Simulation summary

HSE06 predicts that the (010) surface of Ti4FeNi (Cmmm) (14.3 Å film) has a total magnetic moment per atom of 0.43 μB/atom. optB88-vdW predicts that Ag2CrBr6 (R-3) (remark: doubtful: the smearing may have much effect on the result) has a total magnetic moment per atom of 0.28 μB/atom. GGA-PBEsol predicts that VCo3(0001) surface (P63/mmc) (film thickness 12.0 Å) (remark: doubtful) has a total magnetic moment per atom of 0.45 μB/atom. BEEF-vdW gives Ca2Cr3O8 (C2/m) a total magnetic moment per atom of 0.46 μB/atom. r²SCAN predicts that V2SnO6 (Cm) has a total magnetic moment per atom of 0.22 μB/atom. GGA-PBEsol gives the (110) surface of Co4NiIn5 (P4/mmm) (8.7 Å film) (remark: doubtful) a total magnetic moment per atom of 0.07 μB/atom. r²SCAN+rVV10 gives Co4Ni5(001) surface (I4/mmm) (film thickness 6.9 Å) a total magnetic moment per atom of 1.26 μB/atom. r²SCAN predicts that U2RhC2(001) surface (I4/mmm) (film thickness 6.2 Å) (remark: doubtful: the cell isn't fully relaxed) has a total magnetic moment per atom of 0.62 μB/atom. GGA-PBEsol gives Mn2Ni10Al3Ga (Amm2) a total magnetic moment per atom of 0.50 μB/atom. PBEsol+SOC gives CoPtPdNi (I-4m2) a total magnetic moment per atom of 0.78 μB/atom. OFR2 gives rock-salt TmAs (Fm-3m) a total magnetic moment per atom of 0.85 μB/atom. r²SCAN predicts that MnFe3Ni8 (Fmmm) has a total magnetic moment per atom of 1.52 μB/atom. vdW-DF predicts that VFe2C (Pna21) (remark: doubtful) has a total magnetic moment per atom of 0.65 μB/atom. r²SCAN gives CoPt4Ni4 (I4/mmm) a total magnetic moment per atom of 0.76 μB/atom. GGA-PBEsol gives a slab cut parallel to the (100) plane of MnAl (thickness: approx. 8 Å, indexing: ordered cell, substitution: Ga for outermost Al) a total magnetic moment per atom of 1.24 μB/atom. GGA-PBEsol gives FeIn2S4(101) surface (I-42m) (film thickness 4.9 Å) a total magnetic moment per atom of 0.57 μB/atom. r²SCAN gives a sheet of CoO8Cl2 (R-3) (2 layers) a total magnetic moment per atom of 0.27 μB/atom. r²SCAN predicts that SrRuFeGe2(100) surface (I-4m2) (film thickness 4.1 Å) has a total magnetic moment per atom of 0.62 μB/atom. PBEsol+SOC predicts that CrPdAs(001) surface (Pnma) (film thickness 3.8 Å) has a total magnetic moment per atom of 1.17 μB/atom. PBEsol+SOC predicts that VPd3 (P63/mmc) has a total magnetic moment per atom of 0.27 μB/atom. HSE06 predicts that NaNpCO5(100) surface (Pmn21) (film thickness 9.7 Å) has a total magnetic moment per atom of 0.25 μB/atom. optB86b-vdW gives a (100) film of FePtNi (about 8 Å thick (on the ordered crystal's own axes)) a total magnetic moment per atom of 1.31 μB/atom. r²SCAN predicts that Ba2Mn2AlIn5 (I4/mmm) (remark: not the ground state) has a total magnetic moment per atom of 0.35 μB/atom. LDA+U predicts that Ca2VO4(010) surface (Pbam) (film thickness 4.6 Å) has a total magnetic moment per atom of 0.14 μB/atom. r²SCAN+rVV10 predicts that Sc5CoAg4(110) surface (P4/mmm) (film thickness 4.6 Å) (remark: doubtful) has a total magnetic moment per atom of 0.05 μB/atom. Experimentally, MnCoGe (Pnma) has a saturation moment per atom of 1.287 μB (orthorhombic TiNiSi-type, literature measurement). PBEsol+SOC predicts that MnCoGe (Pnma) has a total magnetic moment per atom of 1.20 μB/atom. GGA-PBEsol predicts that GdGa2(11-20) surface (P6/mmm) (film thickness 4.2 Å) has a total magnetic moment per atom of 2.45 μB/atom. HSE06 gives a (10-10) film of Sr2NiCu (about 7 Å thick (on the ordered crystal's own axes), with Co for the outermost Cu) a total magnetic moment per atom of 0.25 μB/atom. HSE06 predicts that Co3In2O8(110) surface (C2/m) (film thickness 4.9 Å) has a total magnetic moment per atom of 0.38 μB/atom. r²SCAN predicts that Fe2Ru4InGa (P4/mmm) has a total magnetic moment per atom of 0.84 μB/atom. GGA-PBEsol gives the (100) surface of Sr2IrNiO6 (I4/m) (10.9 Å film) a total magnetic moment per atom of 0.28 μB/atom. r²SCAN predicts that NiVO4(110) surface (C2/c) (film thickness 13.6 Å) (remark: doubtful: the run may have ended in a false, metastable or unconverged electronic or spin state) has a total magnetic moment per atom of 0.22 μB/atom.